crystal  symmetry  system  method  remark  volume [Å³/atom]  experiment
InGaAlSb3  P3m1  -  PET-OMAD-S (machine-learned potential)  -  30.7  -
Ti5W3C4  R3m  -  PET-MAD-S 1.6 (machine-learned potential)  -  12.7  -
dhcp Al  P6_3/mmc, hexagonal  at 3 GPa  PET-OMAD-S (machine-learned potential)  -  15.6  Al (Fm-3m) at ambient pressure: volume = 16.41 Å³/atom (diffraction)
rhombohedral TiBaO3  -  -  PBE  -  13.5  volume = 12.83 Å³/atom (diffraction)
LiSbO2  P3m1, trigonal  -  PBE+D3(BJ)  -  15.0  -
ordered SnS0.5Se0.25Te0.25  C2/m, monoclinic  -  PBEsol  -  25.9  -
Ge  Ia-3  -  GFN1-xTB (tight binding)  -  22.6  Ge (Fd-3m): volume = 22.63 Å³/atom (298 K, diffraction)
Fe3Si  Pm-3m, cubic  -  PET-OMat-S (machine-learned potential)  -  11.4  Fe3Si (Fm-3m): volume = 11.24 Å³/atom (diffraction)
ordered Sr0.5Ca0.5MnBi2  P4mm, tetragonal  under uniaxial strain of -1.2% in the [100] direction  PET-OMat-S (machine-learned potential)  not the ground state  28.9  -
AgYOSe  I4_1md, tetragonal  -  MACE-MPA-0+D3(BJ) (machine-learned potential)  -  18.8  -
BiLa2FeO6  R-3, rhombohedral  under uniaxial strain of +0.8% in the [1-100] direction  MACE-MPA-0 (machine-learned potential)  -  14.9  -
AlCuCo  Pmmm, orthorhombic  -  r2SCAN  doubtful  14.6  -